chalcostibite copper antimony disulfide, biaxially strained by -1.5% in the (001) plane, cell otherwise fixed / DFT (r2SCAN) / strain energy E_s 4.011 meV atom⁻¹ / mean in-plane stress (negative in compression) -2.124 GPa
TaPd₂ in No. 71, (001)-plane biaxial strain: +2.4% / PET-OMat-S (machine-learned potential) (remark: without LO-TO splitting) / highest optical phonon frequency at Γ 199 1/cm
WP (tungsten phosphide) in No. 194, starting from the wurtzite structure / optB88-vdW / cell volume per atom 18 Å^3/atom; vs experiment: WP (Pnma): volume = 14.39 Å³/atom (diffraction)
CaMgLaWO₆ in No. 8 / DFT-PBEsol / bulk modulus B 140 GPa
Sc₂YAlO₆ in No. 148 / WC / ΔH_f -3.6 eV per atom
AgAu₂TeSe₃I in No. 8, +3% uniaxial strain parallel to [001] / r2SCAN+SOC / cell volume per atom 29 Å^3/atom
K₄SeSO₆ in No. 156 / DFT (r2SCAN) / total (electronic + ionic) dielectric constant 8
TiNb₂Ga in No. 123 / r2SCAN-L / N(E) within ~0.2 eV of E_F 0.993 states/eV per atom